compound, space group, case, theory, remark, result, experiment
lanthanum yttrium oxide (La₅YO₉), "P3m1, No. 156", strained +6.75% in shear between [0001] and [1-100], DFT (PBE), -, energy relative to the unstrained cell 13.98 meV/atom; shear stress 4.127 GPa, -
Zn₅S₄Te, "R3m, No. 160", -, Stillinger-Weber (force field), without LO-TO splitting, highest zone-center phonon frequency 453 cm⁻¹, -
Ga2SeS, P-6m2, P-6m2 order with 33% unlike pairs, HSE06@PBE, -, calculated band gap 1.76 eV, -
BaBrI, "F-43m, No. 216", under 8 GPa pressure, rVV10, without LO-TO splitting, highest zone-center phonon frequency 138 cm⁻¹, -
palladium selenide (PdSe), "P6₃/mmc, No. 194", -, DFT (PBE), -, mean Fermi velocity 4.423 10⁵ m/s, -
iron cobalt silicide (FeCoSi), "P-3m1, No. 164", (0001) in-plane biaxial strain of -1.2%, DFT (PBE), -, strain normal to the (0001) plane 0.796 %, -
MoW3Te8, Imm2, -0.75% uniaxial strain along [001], rev-vdW-DF2, -, lattice constant a 3.541 Å; lattice constant b 28.23 Å; lattice constant c 6.078 Å; density 9.119 g/cm³; mean distance to the nearest neighbour 2.730 Å; shortest distance from Te to its first shell of neighbours 2.728 Å, -
CdHgAsBr, R3m, -1.2% uniaxial strain along [0001], DFT (r2SCAN), -, volume 31.5 Å³ per atom, -
PtNiCu₂Al₄ intermetallic, "Pmmm, No. 47", (001) in-plane biaxial strain of -1%, MACE-MPA-0 (machine-learned potential), doubtful: it relaxed to a cell whose proportions differ from the given one's by over 8%, volume 13.2 Å³ per atom, -
D023 Al₃Hf, -, "+2.25% (100) biaxial strain, out-of-plane dimension fixed", DFT (r2SCAN), -, mean distance to the nearest neighbour 2.842 Å; shortest distance from Al to its first shell of neighbours 2.841 Å; longest distance from Al to its first shell of neighbours 3.049 Å, -
Sr3B2Cr3O12, P-62m, -, PBE+U, -, largest spin moment on one atom 2.360 μB, -
In3AlAs2Bi2, Cm, -, PET-OMat-S (machine-learned potential), without LO-TO splitting, highest zone-center phonon frequency 307 cm⁻¹, -
niobium nitride (NbN), "Fm-3m, No. 225", cell parameters taken from HfN, PBE+SOC, -, density of states within about 0.2 eV of the Fermi level 0.570 states/eV per atom; mean Fermi velocity 7.350 10⁵ m/s; shear modulus (Hill average) 91.79 GPa; Young's modulus (Hill average) 240.2 GPa; elastic constant C11 413.7 GPa; elastic constant C12 106.8 GPa, "unstrained NbN (Fm-3m): shear modulus 165 GPa (Voigt average of elastic constants measured by neutron scattering), C11 608 GPa (295 K, neutron scattering), C12 134 GPa (295 K, neutron scattering); unstrained NbN (cubic, Fm-3m): Young's modulus 360 GPa (298 K)"
Ruddlesden-Popper Mo₂Sr₃O₇, "I4/mmm, No. 139", -, PW91, -, density of states within about 0.4 eV of the Fermi level 0.374 states/eV per atom, -
gold silver antimonide (AuAg₂Sb₃), "Fmm2, No. 42", -, MACE-MPA-0 (machine-learned potential), -, lowest optical phonon at the zone centre (negative if imaginary) -33.41 cm⁻¹, -
Ge2Bi3SbTe8, -, sheet, DFT (PBE), -, electron affinity 4.12 eV, -
ZrMnO₂Br₂, "Pmm2, No. 25", -, rev-vdW-DF2, -, formation energy -2.17 eV per atom, -
ZrSiC₂, "R3m, No. 160", -, DFT (PBEsol), -, mean electron effective mass 0.49 electron masses, -
aluminum hafnium titanium oxide (Al₄HfTiO₁₀), "Amm2, No. 38", (001) in-plane biaxial strain of +1.2%, LAK, -, calculated band gap 3.72 eV, -
calcium zirconium oxide (Ca₆ZrO₈), "Fm-3m, No. 225", -, DFT (PBEsol), -, formation energy -3.18 eV per atom, -
In₂Sb₂Se₃Te₃, "Imm2, No. 44", -1% strain applied along the [001] axis, DFT (PBEsol), -, volume 27.3 Å³ per atom, -
Ag₃Cu₃Sn₂ intermetallic, "Pmm2, No. 25", "+2% (001) biaxial strain, out-of-plane dimension fixed", DFT (r2SCAN), doubtful, energy relative to the unstrained cell 7.605 meV/atom, -
Al₃Y₂BN₆, "P3m1, No. 156", cell parameters taken from In₂Al₃BN₆, PBE0, -, calculated smallest direct gap 3.637 eV, -
sodium tantalum niobium oxide (Na₂TaNbO₆), "R3, No. 146", -, SevenNet-0 (machine-learned potential), -, volume 12.4 Å³ per atom, -
aluminum tantalum carbide (Al₄Ta₃C₆), "R-3m, No. 166", -, DFT (PBE), -, lattice constant a 3.260 Å; lattice constant c 48.02 Å; density 8.146 g/cm³; mean distance to the nearest neighbour 2.071 Å, -
BaCaRu2O6, Imm2, -, PW91, -, net magnetic moment 0.35 μB per atom, -
vanadium tungsten hafnium nitride (V₂WHfN₄), "P3m1, No. 156", -, DFT (PBE), -, calculated band gap 0.00 eV, -
GeSiO₄, "P2₁/c, No. 14", +1% strain applied along the [001] axis, HSE06@PBE, -, calculated band gap 4.51 eV, -
MgSiN₂, "P3m1, No. 156", under 12 GPa pressure, SCAN, without LO-TO splitting, highest zone-center phonon frequency 1106 cm⁻¹, "MgSiN2 (wurtzite-derived orthorhombic, Pna21) at ambient pressure: highest zone-centre phonon 1026 cm⁻¹ (powder, Raman)"
Ca₃PI₃, "Pm-3m, No. 221", -, PET-MAD-S 1.6 (machine-learned potential), -, volume 33.6 Å³ per atom, Ca3PI3 (I4132): volume 33.35 Å³/atom (diffraction)
Zn₆Hg₂S₇Se, "P3m1, No. 156", (11-20) in-plane biaxial strain of -1%, DFT (PBE), -, calculated band gap 0.81 eV, -
tantalum niobium sulfide (TaNb₂S₆), -, 2D slab, DFT (PBE), -, calculated band gap 0.00 eV, -